crystal	symmetry	system	theory	result	observed
Sn4Zn2Ba3	#12	biaxially strained by +2% in the (001) plane	SevenNet-l3i5 (machine-learned potential)	average volume per atom 34.4 Å³ per atom	-
C15 Ni2Y	-	-	r2SCAN	average volume per atom 15.1 Å³ per atom	volume 15.26 Å³/atom (diffraction)
Ni6FeMn	#123	-	MEAM (force field)	average volume per atom 11.3 Å³ per atom	-
Cu5Ni4Ti	#123	fixed TiNi4Al5 cell	PBEsol	average distance from each atom to its closest neighbor 2.515 Å; average distance from the Cu site to its first coordination shell 2.491 Å	-